Benchmark for bixbyite-type U2N3

### Volume
| source | value | notes |
|---|---|---|
| DFT (r2SCAN) | 15.41 Å³/atom | calculated |
| lab | 15.31 Å³/atom | diffraction |

### Density
| source | value | notes |
|---|---|---|
| DFT (r2SCAN) | 11.16 g/cm³ | calculated |
| lab | 11.2 g/cm³ | powder |
| lab | 11.3 g/cm³ | bixbyite |

### Formation energy
| source | value | notes |
|---|---|---|
| DFT (r2SCAN) | -1.669 eV/atom | calculated |
| lab | -169 kcal/mol, or -1.47 eV/atom | formation enthalpy, 298 K |
| lab | -169.4 kcal/mol, or -1.469 eV/atom | formation enthalpy, 298 K, dissociation pressure |